Calculated properties

SrZnSb (C2/m) by DD-PBE0 => calculated band gap 0.61 eV
orthorhombic Ba2PdCu (Amm2, No. 38) by AM05 => calculated band gap 0.00 eV
rhombohedral MgZnSeTe (R3m, No. 160), +1.6% equibiaxial strain in (0001) by HSE06 => calculated band gap 2.47 eV
orthorhombic Zr2TiNb6 (Fmmm, No. 69), at 9 gigapascals by r2SCAN => calculated band gap 0.00 eV
cubic IrPS (P213, No. 198), ε = +3.6% along [001], all other strain components zero by HSE06 => calculated band gap 2.74 eV
rhombohedral ZnSiN2 (R3m, No. 160), -1.5% equibiaxial strain in (10-10) by LDA => calculated band gap 0.93 eV
cubic CaYAgGa (F-43m, No. 216) by M06-SX => calculated band gap 0.00 eV
orthorhombic GaIn3PAs3 (Pmm2, No. 25) by WC => calculated band gap 0.00 eV
trigonal GaAu2Cu9 (P-3m1, No. 164) by HSE06 => calculated band gap 0.00 eV
monoclinic Ag3Sc2InSe6 (C2/m, No. 12) by HSE06 => calculated band gap 1.91 eV
hexagonal Li3Sb (P63/mmc, No. 194) by DD-RSH-CAM => calculated band gap 1.04 eV; vs measured: band gap 1.0 eV (hexagonal, n-type photocathode)
β-GaS (P63/mmc, No. 194), ε = +3% along [11-20], all other strain components zero by HSE06+D3 => calculated band gap 2.31 eV; vs measured: unstrained GaS (beta polytype, hexagonal, P63/mmc): band gap 2.59 eV (77 K)
monoclinic CuNiGe3O8 (Cm, No. 8), -0.75% equibiaxial strain in (100) by HSE06 => calculated band gap 3.58 eV
NaBC (P63/mmc) by r²SCAN+D3(BJ) => calculated band gap 1.39 eV
Ga2Te3 (I41md), +1.5% biaxial strain in the (001) plane by rev-vdW-DF2 => calculated band gap 1.04 eV; vs measured: unstrained Ga2Te3 (sphalerite, F-43m): band gap 1.35 eV (298 K)
tetragonal HfOS (P4/nmm, No. 129) by ωB97X => calculated band gap 6.73 eV
cubic Sr2ScAuO6 (Fm-3m, No. 225) by HSE06 => calculated band gap 3.38 eV
SrLaAg2Ga2 (P-3m1) by HSE12 (remark: doubtful: it relaxed to a cell whose proportions differ from the given one's by over 8%) => calculated band gap 0.00 eV
Ge7S2Se2Te3 (C2/m) by PBEsol => calculated band gap 0.00 eV
Cd4SnTe5 (Immm), on the lattice of Pb4SnTe5 by HSE06 => calculated band gap 0.00 eV
monoclinic S (C2/m, No. 12) by r²SCAN+D4 => calculated band gap 1.01 eV; vs measured: S (Fddd): band gap 2.6 eV (300 K)
trigonal Ta3NbN2 (P3m1, No. 156) by HSE06 => calculated band gap 0.00 eV
ZnMg3SeTe3 (Pmm2) by HISS => calculated band gap 2.83 eV
orthorhombic Y2ScInN4 (Cmmm, No. 65), +2.4% biaxial (001) strain at constant perpendicular cell length by HSE06 => calculated band gap 1.80 eV